Computed values

We ran AM05 on orthorhombic Cu$_{2}$CdGeSe$_{2}$Te$_{2}$ [Fmm2, No. 42] (uniaxial [100] strain of -2.4%) and found that its electronic DOS in a window of about ±0.2 eV centered on the Fermi energy is 0.062 states/eV per atom.
When Pb2HfNbO6 [I4mm] is calculated with HSE12s+SOC, the electronic DOS in a window of about ±0.2 eV centered on the Fermi energy is 0.310 states/eV per atom.
We ran LDA on trigonal Al$_{2}$B$_{2}$N$_{3}$As [P3m1, No. 156] and found that its electronic DOS in a window of about ±0.2 eV centered on the Fermi energy is 0.121 states/eV per atom.
When AlB2-type CrB$_{2}$ (biaxially strained by +1.5% in the (0001) plane) is calculated with LDA (VWN), the electronic DOS in a window of about ±0.2 eV centered on the Fermi energy is 0.856 states/eV per atom, the average electron speed at the Fermi level is 2.807 10⁵ m/s, the spin polarisation near the Fermi level is 17.50 % and the max. atomic spin moment m$_{s}$ is 0.138 Bohr magnetons. Measurements on unstrained CrB2 (hexagonal C32 (AlB2-type), P6/mmm) find an ordered moment of 0.5 μB (single crystal, for Cr, neutron scattering).
We ran LDA on tetragonal NbW$_{7}$ [P4/mmm, No. 123] (pressurized to 8 GPa) and found that its electronic DOS in a window of about ±0.2 eV centered on the Fermi energy is 0.381 states/eV per atom.
We ran PBEsol+D3(BJ) on tetragonal BaAuSn$_{3}$ [I4mm, No. 107] (biaxially strained by -3% in the (001) plane) and found that its electronic DOS in a window of about ±0.2 eV centered on the Fermi energy is 0.252 states/eV per atom.
When tetragonal Rh$_{3}$Ni$_{5}$ [I-4m2, No. 119] is calculated with r²SCAN, the electronic DOS in a window of about ±0.2 eV centered on the Fermi energy is 1.000 states/eV per atom, the spin polarisation near the Fermi level is -49.24 % and the max. atomic spin moment m$_{s}$ is 1.009 Bohr magnetons.
When orthorhombic Rh$_{3}$CuAl$_{4}$ [Pmmm, No. 47] is calculated with r²SCAN, the electronic DOS in a window of about ±0.2 eV centered on the Fermi energy is 0.384 states/eV per atom.
We ran r2SCAN+SOC on Ta4TiNbFe2 [P4/mmm] and found that its electronic DOS in a window of about ±0.2 eV centered on the Fermi energy is 0.702 states/eV per atom, its max. atomic spin moment m$_{s}$ is 1.485 Bohr magnetons and its maximum absolute local orbital moment is 0.033 Bohr magnetons.
When trigonal Rb$_{2}$CuNiCl$_{6}$ [P-3m1, No. 164] is calculated with LDA, the electronic DOS in a window of about ±0.2 eV centered on the Fermi energy is 0.489 states/eV per atom, the spin polarisation near the Fermi level is 59.94 % and the max. atomic spin moment m$_{s}$ is 1.061 Bohr magnetons.
When trigonal In$_{4}$NAs$_{3}$ [P3m1, No. 156] (uniaxial [0001] strain of +2%) is calculated with r2SCAN+rVV10, the electronic DOS in a window of about ±0.2 eV centered on the Fermi energy is 0.090 states/eV per atom, the energy relative to the unstrained structure is 3.442 meV atom⁻¹ and the σ (uniaxial, tension positive) is 2.207 GPa.
When hexagonal RbTiBr$_{3}$ [P6$_{3}$/mmc, No. 194] (biaxially strained by -2.4% in the (11-20) plane) is calculated with r²SCAN, the electronic DOS in a window of about ±0.2 eV centered on the Fermi energy is 0.422 states/eV per atom.
When cubic CaLaAuGa [F-43m, No. 216] is calculated with HSE, the electronic DOS in a window of about ±0.2 eV centered on the Fermi energy is 0.473 states/eV per atom and the average electron speed at the Fermi level is 6.466 10⁵ m/s.
We ran r²SCAN on tetragonal V$_{2}$CrIr$_{2}$CuGa$_{2}$ [P-4m2, No. 115] (with the lattice vectors of Ti$_{2}$CrIr$_{2}$CuGa$_{2}$) and found that its electronic DOS in a window of about ±0.2 eV centered on the Fermi energy is 0.412 states/eV per atom.
We ran HSE on cubic ordered Al$_{0.75}$Ga$_{0.25}$ [Pm-3m, No. 221] (remark: doubtful) and found that its electronic DOS in a window of about ±0.2 eV centered on the Fermi energy is 0.339 states/eV per atom.
When tetragonal CdY$_{2}$Cu$_{2}$ [P4/mbm, No. 127] (with the lattice vectors of MgY$_{2}$Cu$_{2}$) is calculated with AM05, the electronic DOS in a window of about ±0.2 eV centered on the Fermi energy is 0.968 states/eV per atom.
We ran r²SCAN on orthorhombic LuNiIn$_{2}$ [Cmcm, No. 63] (biaxially strained by +2.4% in the (001) plane, cell otherwise fixed) and found that its electronic DOS in a window of about ±0.2 eV centered on the Fermi energy is 0.398 states/eV per atom and its average in-plane stress (tensile positive) is 4.373 GPa.
When tetragonal LaNiSb$_{2}$ [P4/nmm, No. 129] is calculated with GGA-PBEsol, the electronic DOS in a window of about ±0.2 eV centered on the Fermi energy is 0.651 states/eV per atom.
We ran r²SCAN on θ-Al2Cu [I4/mcm] (-0.75% uniaxial strain along [100]) and found that its electronic DOS in a window of about ±0.2 eV centered on the Fermi energy is 0.318 states/eV per atom, its energy relative to the unstrained structure is 0.295 meV atom⁻¹ and its σ (uniaxial, tension positive) is -1.092 GPa.
We ran GGA-PBEsol on tetragonal Ti$_{4}$NiAg [P4/mmm, No. 123] (biaxially strained by -2% in the (110) plane) and found that its electronic DOS in a window of about ±0.2 eV centered on the Fermi energy is 0.642 states/eV per atom, its energy relative to the unstrained structure is 6.679 meV atom⁻¹ and its average in-plane stress (tensile positive) is -3.752 GPa.
We ran vdW-DF3-opt2 on tetragonal Ag$_{7}$Cu [I4/mmm, No. 139] (remark: doubtful) and found that its electronic DOS in a window of about ±0.2 eV centered on the Fermi energy is 0.247 states/eV per atom.
We ran LDA on tetragonal NbRu$_{5}$Al$_{4}$ [P4/mmm, No. 123] and found that its electronic DOS in a window of about ±0.2 eV centered on the Fermi energy is 0.625 states/eV per atom.
We ran r²SCAN on orthorhombic MoWCo$_{4}$Ni$_{2}$ [Cmmm, No. 65] (biaxially strained by +2.4% in the (010) plane) and found that its electronic DOS in a window of about ±0.2 eV centered on the Fermi energy is 1.112 states/eV per atom, its energy relative to the unstrained structure is 13.27 meV atom⁻¹ and its average in-plane stress (tensile positive) is 7.158 GPa.
When U3RuRh2Sn3 [P-6] (+1% biaxial strain in the (0001) plane) is calculated with r²SCAN (remark: doubtful), the electronic DOS in a window of about ±0.2 eV centered on the Fermi energy is 0.872 states/eV per atom, the spin polarisation near the Fermi level is 57.15 %, the max. atomic spin moment m$_{s}$ is 2.127 Bohr magnetons, the energy relative to the unstrained structure is 1.926 meV atom⁻¹ and the average in-plane stress (tensile positive) is 1.573 GPa.